Simulation summary

Compound & Space group & System & Functional & Result & measured \\
\hline
Y$_{2}$GaSi$_{2}$ & - & (100)-oriented film, about 8 Å thick (on the ordered crystal's own axes), with La for the outermost Y & DFT (r2SCAN) & DOS within ~0.2 eV of E$_{F}$ 0.584 states/eV per atom & - \\
KCaClBr2 & Cmcm & (110) surface, 12.1 Å film & hybrid DFT (HSE06) & calculated energy gap 5.26 eV & - \\
ScZrCoZn & F$\bar{4}$3m & - & WC & formation energy -0.29 eV per atom & - \\
CsRbNp2Cu2S6 & Amm2 & - & DFT (r2SCAN) & magnetic moment per atom 0.50 μB per atom & - \\
SiGe & P4$_{1}$22 & (001)-oriented surface, 12.5 Å film, hydrogen-capped & hybrid DFT (HSE06) & conduction band minimum below the vacuum level 3.47 eV & - \\
Co$_{3}$NiSi$_{8}$ & P4/mmm & - & DFT (LDA) & DOS within ~0.4 eV of E$_{F}$ 0.281 states/eV per atom & - \\
Sr2IrPtGa4 & Pm & - & DFT-PBEsol & V/N 21.1 Å^3/atom & - \\
Hg$_{2}$Zn$_{5}$S$_{6}$Se & P1 & Va$_{Hg}^{0}$ defect (next to 2 S and 2 Se), 28-atom cell & DD-RSH-CAM & calculated maximum gap around the Fermi energy 2.367 eV; calculated HOMO-LUMO gap 2.367 eV & - \\
GdBi$_{2}$O$_{4}$Cl & P4/mmm & - & hybrid DFT (HSE06) & calculated maximum gap around the Fermi energy 2.315 eV; calculated HOMO-LUMO gap 2.315 eV; maximum local spin moment 6.841 μ_B & band gap 2.34 eV (powder, diffuse reflectance) \\
atokite (Pd$_{3}$Sn) & - & Re$_{Pd}$ defect, 1 in 24 & CAM-B3LYP & calculated HOMO-LUMO gap 0.000 eV & - \\
Fe5Co6Al & Immm & (001) surface, 17.9 Å film & EAM (force field) & E$_{surf}$ 1.83 J/m² & - \\
PtCu$_{5}$ & Cm & Au$_{Cu}$ defect (site 5 of 5), 1 in 30 & hybrid DFT (HSE06) & DOS within ~0.4 eV of E$_{F}$ 0.268 states/eV per atom & - \\
Y$_{3}$Ir & Pnma & (010)-oriented surface, 13.8 Å film & r2SCAN+SOC & calculated energy gap 0.00 eV & bulk Y3Ir (Pnma): band gap 0 eV (metallic, no gap) \\
Pt$_{2}$NiAg & R$\bar{3}$m & (11$\bar{2}$0)-oriented surface, 4.1 Å film & hybrid DFT (HSE06) & magnetic moment per atom 0.58 μB per atom & - \\
PtPd6Ag2 & C2/m & (100) surface, 12.4 Å film & PET-MAD-S 1.6 (machine-learned potential) & E$_{surf}$ 1.56 J/m² & - \\
Sc$_{4}$GeO$_{8}$ & C2/m & (100)-oriented surface, 5.0 Å film & rigid-ion Morse (force field) & E$_{surf}$ 1.48 J/m² & - \\